{"formula": "ordered Rb3TeSe0.5S0.5", "sg": "P3, #143", "xc": "MN15-L", "theoretical bandgap [eV]": 1.74}
{"formula": "Hf4AsN2S", "sg": "P-6m2, #187", "case": "cell parameters taken from Hf4AuN2S", "xc": "HISS", "theoretical bandgap [eV]": 0.00}
{"formula": "Ta2NbRu", "sg": "P4/mmm, #123", "case": "(100) plane strained biaxially by -2.25%", "xc": "SCAN", "theoretical bandgap [eV]": 0.00}
{"formula": "Sc2InN3", "sg": "P-3m1, #164", "case": "-0.5% [0001] uniaxial strain", "xc": "WC", "theoretical bandgap [eV]": 0.99}
{"formula": "Ga3AlAsSb2P", "sg": "Pm", "xc": "r²SCAN+SOC", "theoretical bandgap [eV]": 0.58}
{"formula": "Pb5SnSe6", "sg": "P-3m1", "xc": "DD-r²SCANH", "theoretical bandgap [eV]": 0.62}
{"formula": "W2NiPt", "sg": "Pmmm, #47", "xc": "HSE", "theoretical bandgap [eV]": 0.00}
{"formula": "MgRuCuSi", "sg": "F-43m, #216", "xc": "GGA-PBEsol", "theoretical bandgap [eV]": 0.00}
{"formula": "ZnAlBO4", "sg": "I-4, #82", "case": "+1.6% biaxial strain in (001), no Poisson relaxation", "xc": "DD-r²SCANH", "theoretical bandgap [eV]": 7.76}
{"formula": "CdInAlTe4", "sg": "I-4", "xc": "SCAN", "theoretical bandgap [eV]": 1.45}
{"formula": "Hf4PtRh", "sg": "P4/mmm, #123", "xc": "HSE", "theoretical bandgap [eV]": 0.00}
{"formula": "wurtzite AlAs", "sg": "P63mc", "case": "at 1 GPa", "xc": "HSE", "theoretical bandgap [eV]": 2.42, "expt.": "AlAs (F-43m) at ambient pressure: band gap = 2.16 eV"}
{"formula": "Hf3ZrC4", "sg": "Pmmm", "xc": "GGA-PBEsol", "theoretical bandgap [eV]": 0.00}
{"formula": "AsTaO4", "sg": "I41/a, #88", "xc": "HISS", "theoretical bandgap [eV]": 3.61}
{"formula": "alpha-quartz SiO2", "sg": "P3221", "case": "+2% biaxial strain in the (0001) plane, other dimensions held", "xc": "LDA", "theoretical bandgap [eV]": 5.62, "expt.": "unstrained SiO2 (quartz, P3121): band gap = 9.0 eV (approximate)"}
{"formula": "Sn2PtSe6", "sg": "P-31m, #162", "case": "(0001) plane strained biaxially by -0.75%", "xc": "HSE", "theoretical bandgap [eV]": 1.57}
{"formula": "SiS2", "sg": "Fdd2, #43", "xc": "r²SCAN", "theoretical bandgap [eV]": 3.42}
{"formula": "ordered CuIn0.5Ga0.5S2", "sg": "I-4, #82", "case": "-0.75% [110] uniaxial strain", "xc": "TASK", "theoretical bandgap [eV]": 1.41}
{"formula": "LiVOsPb", "sg": "F-43m, #216", "xc": "PBE0", "theoretical bandgap [eV]": 1.39}
{"formula": "ScZn2SbO6", "sg": "R3, #146", "case": "+3.6% [0001] uniaxial strain", "xc": "DD-RSH-CAM", "theoretical bandgap [eV]": 5.76}
{"formula": "ordered InP0.75Sb0.25", "sg": "P-43m, #215", "xc": "GGA-PBEsol", "theoretical bandgap [eV]": 0.00}
{"formula": "MgAl2Se4", "sg": "P-42m", "xc": "GGA-PBEsol", "theoretical bandgap [eV]": 2.03}
{"formula": "Rb2TlSbO4", "sg": "Imm2, #44", "xc": "mBEEF", "theoretical bandgap [eV]": 3.22}
{"formula": "ordered In0.25Al0.25Ga0.5P", "sg": "Amm2, #38", "case": "cell parameters taken from InAlGa2As4", "xc": "HSE", "theoretical bandgap [eV]": 1.54}
{"formula": "CrSn2", "sg": "I4/mmm, #139", "xc": "HSE", "theoretical bandgap [eV]": 0.49}
{"formula": "ordered ScClI0.5Br1.5", "sg": "P1, #1", "xc": "HSE06+D3", "theoretical bandgap [eV]": 3.87}
{"formula": "BaIn2", "sg": "Imma, #74", "case": "(001) plane strained biaxially by -0.75%", "xc": "HSE", "theoretical bandgap [eV]": 0.00}
{"formula": "ordered MgZnSn0.5Ge0.5O4", "sg": "C2/m, #12", "xc": "GGA-PBEsol", "theoretical bandgap [eV]": 2.17}
{"formula": "MgLuAlO4", "sg": "Imma", "case": "+2% uniaxial strain along [010]", "xc": "HSE", "theoretical bandgap [eV]": 4.89}
{"formula": "WPtCd", "sg": "P4/nmm, #129", "case": "(001) plane strained biaxially by -3%", "xc": "HSE", "theoretical bandgap [eV]": 0.00}
{"formula": "Ta3B2", "sg": "P4/mbm", "xc": "SOGGA", "theoretical bandgap [eV]": 0.00}
{"formula": "MgYZn2Hg", "sg": "I-4m2, #119", "xc": "HSEsol", "theoretical bandgap [eV]": 0.00}